DFT results

CsNa2AsO4 [I-42m] was studied in r2SCAN, where its cell volume per atom equals 16.9 Å³ per atom.

Within PET-OMat-S (machine-learned potential), Pd₅CoSi₃ [I-4m2, #119] is found to have a cell volume per atom of 15.0 Å³ per atom.

Ir₃Mo [Cmcm, #63] was studied in r2SCAN, where its cell volume per atom equals 14.4 Å³ per atom. When Ir3Mo (P63/mmc) is measured, the volume is 14.29 Å³/atom (diffraction).

Within r2SCAN, Hf₃V₂Ti₃ [Immm, #71] is found to have a cell volume per atom of 18.0 Å³ per atom.

GaAlSc₅N₇ [R3m, #160] (-0.5% biaxial strain parallel to (0001)) was studied in r2SCAN, where its cell volume per atom equals 10.6 Å³ per atom.

Within PBEsol, MnPd₈ [I4/mmm, #139] (ferromagnetic (110) sheets with alternating magnetization) is found to have a cell volume per atom of 14.4 Å³ per atom.

Within r²SCAN+D3(BJ), Sc₆SnTe₁₀ [R-3m, #166] is found to have a cell volume per atom of 30.1 Å³ per atom.

ZnMn4Se2Te3 [I-4m2] was studied in MACE-MPA-0 (machine-learned potential), where its cell volume per atom equals 29.5 Å³ per atom.

N [Cmcm, #63] (at 3 GPa) was studied in PBEsol+D3(BJ), where its cell volume per atom equals 14.3 Å³ per atom.

C₆H₆S₆ [P2₁/c, #14] (+2.4% [010] uniaxial strain) was studied in PET-OMat-S+D3(BJ) (machine-learned potential), where its cell volume per atom equals 13.0 Å³ per atom. Measurements on unstrained C6H6S6 (P21/c) find a volume of 13.81 Å³/atom (293 K, diffraction).

Within r2SCAN, ZnHgO₂ [R-3m, #166] (-2.4% biaxial strain parallel to (10-10)) (remark: doubtful: a label or description may not fit the structure that was computed) is found to have a cell volume per atom of 12.9 Å³ per atom.

SnCuAu₂ [P4/mmm, #123] was studied in HSE06, where its cell volume per atom equals 17.7 Å³ per atom.

C₅H₄P₂O₃Se₂ [P-1, #2] was studied in r²SCAN+D4, where its cell volume per atom equals 14.8 Å³ per atom.

CO₂ [C222₁, #20] was studied in MS-PBEl, where its cell volume per atom equals 8.1 Å³ per atom. Experiment gives CO2 (Pa-3) a volume of 14.82 Å³/atom (150 K, diffraction).

Ga₃In₅As₅Sb₃ [R3m, #160] (-1.2% biaxial strain parallel to (0001)) was studied in PBEsol, where its cell volume per atom equals 28.0 Å³ per atom.

Within PBEsol, Cu₂V [Immm, #71] is found to have a cell volume per atom of 11.8 Å³ per atom.

Al₂SSeTe [Cm, #8] was studied in PBEsol, where its cell volume per atom equals 25.9 Å³ per atom.

Within PET-OMat-S (machine-learned potential), Rh₃Hf₂ [I4/mmm, #139] is found to have a cell volume per atom of 16.9 Å³ per atom.

Within PBEsol, Ruddlesden–Popper Nb₂SrLi₂O₇ [I4/mmm, #139] (+0.5% biaxial strain parallel to (001)) is found to have a cell volume per atom of 11.7 Å³ per atom. Experimentally, unstrained Nb2SrLi2O7 (I4/mmm) has a volume of 11.76 Å³/atom (diffraction).

Within SOGGA, RuLiSi₂O₆ [R3, #146] is found to have a cell volume per atom of 8.4 Å³ per atom.

Within r2SCAN, Ni₂YGe₂ [P4/nmm, #129] is found to have a cell volume per atom of 15.7 Å³ per atom.

Within PET-OMAD-S (machine-learned potential), Zn₃Hg₄Te₇ [R3m, #160] (R3m-type order, 14% pairs of dissimilar atoms) is found to have a cell volume per atom of 31.7 Å³ per atom.

HgSiSe [P2₁/m, #11] was studied in PET-OMat-S (machine-learned potential) (remark: doubtful: it relaxed to a cell whose proportions differ from the given one's by over 8%), where its cell volume per atom equals 25.8 Å³ per atom.

Within PET-OMat-S (machine-learned potential), CdZnLa₄As₈ [I-42m, #121] (+1% [100] uniaxial strain) is found to have a cell volume per atom of 25.1 Å³ per atom.